Task: estimate the DFT-r2SCAN result for Ca6Rh2In [Immm].
Answer: volume 28 Å³/atom

Q: What does DFT-r2SCAN give for Lu6Zn23 [Fm-3m]?
A: The volume is 16 Å³/atom.

Task: estimate the DFT-r2SCAN result for Th2C2Te [C2/c].
Answer: volume 22 Å³/atom

Q: What does r2SCAN+D4 give for discandium carbide [P-3m1]?
A: The volume is 18 Å³/atom.

Q: What does DFT-r2SCAN give for orthorhombic magnesium germanium nitride [Pna2_1]?
A: The volume is 12 Å³/atom.

Q: What does rev-vdW-DF2 give for ilmenite potassium metaantimonate?
A: The volume is 16 Å³/atom.
Experiment gives it a volume of 15.11 Å³/atom (diffraction).

Q: What does DFT-r2SCAN give for tetragonal magnesium cobalt hydride?
A: The volume is 8 Å³/atom.

Q: What does r2SCANh give for K2Sb4O11 [C2/m]?
A: The volume is 15 Å³/atom.